Computed values

DFT (PBEsol) predicts that MgCdH3F (Amm2) has a formation energy of -0.71 eV per atom.
MACE-MPA-0 (machine-learned potential) predicts that GeSi3O8 (P312) (P312 ordering, 50% unlike pairs) has a total-energy difference E − E(ordered P3) of -0.316 meV/atom.
PW91 gives Zn2SnSiO6 (R3) (-1.2% equibiaxial strain in (0001)) a computed bandgap energy of 2.66 eV.
HSE06@PBE gives β-Ge3N4 (P63/m) a computed bandgap energy of 3.27 eV.
DFT (PBE) gives Li2TaNbO6 (R-3) (under 7.5 GPa pressure) a volumetric strain of -4.650 %.
SCAN predicts that potassium iodide (KI) (Fm-3m) (under 8 GPa pressure) has an atomic volume of 32.8 Å³/atom. Experimentally, KI (Fm-3m) at ambient pressure has a volume of 43.78 Å³/atom (diffraction).
r2SCAN+rVV10 predicts that Mg4P2Se (P4/mmm) has a computed bandgap energy of 0.00 eV.
GFN1-xTB (tight binding) gives SnSi4Ge5 (R3m) (-1.5% equibiaxial strain in (10-10)) an electronic density of states near the Fermi level (within about 0.2 eV) of 0.054 states/eV per atom, an elastic strain energy of 4.464 meV/atom and a half-trace of the in-plane stress tensor (compression negative) of -1.971 GPa.
DFT (r2SCAN) gives ZrGe2SiO8 (Imm2) an atomic volume of 9.8 Å³/atom.
PBE+D3 predicts that potassium hexabromoselenate (K2SeBr6) (Fm-3m) (remark: doubtful) has a m_h* (harmonic average over directions) of 1.060 m_0.
DFT (PBEsol) predicts that SnC8Si (P1) (P1 order with 80% unlike pairs) (remark: doubtful) has a m_h* (harmonic average over directions) of 0.688 m_0.
SevenNet-l3i5 (machine-learned potential) predicts that L12 ScGa3 (in the ScAl3 lattice) (remark: without LO-TO splitting) has a top zone-centre optical mode of 200 1/cm.